First-principles data

Compound; Symmetry; System; Theory; Remark; Result; lab value
β-MnO2; P42/mnm; -; DFT (PBEsol); -; "cell parameter a 4.377 angstrom; length of lattice vector c 2.832 angstrom"; a = 4.388, c = 2.865 Å (pyrolusite, 298 K, X-ray diffraction)
In3AlGa2P3As3; P31m; -; HSE06 hybrid DFT; doubtful: it includes the strain energy of another functional's geometry; E_mix (ref. InGaPAs and InAlPAs, both P3m1) -0.200 meV/atom; -
SrAu5; P6/mmm; neutral vacant Au site (8-fold site), 54-atom simulation cell; DFT (PBE); -; D(E) averaged from about 0.4 eV below to about 0.4 eV above EF 0.347 states/eV per atom; -
Cd3Hg3S3TeSe2; P31m; -; HSE06 hybrid DFT; doubtful: it includes the strain energy of another functional's geometry; E_mix (ref. CdHgSSe and CdHgSTe, both P3m1) -0.593 meV/atom; -
CdTiCl6; -; free-standing 2D crystal; DFT (PBE); -; electron affinity (EA) 5.8 eV; -
cubic cesium lead bromide; -; -; r2SCAN meta-GGA; -; average volume per atom 42 A^3/atom; volume = 40.45 Å³/atom (diffraction)
ordered CsPbCl1.5I0.5Br; Pmm2; -; DFT (PBEsol); -; calculated Eg 1.5 eV; -
LiAg3; I4/mmm; -; PET-OMAD-S (machine-learned potential); -; formation enthalpy -0.1 eV/atom; -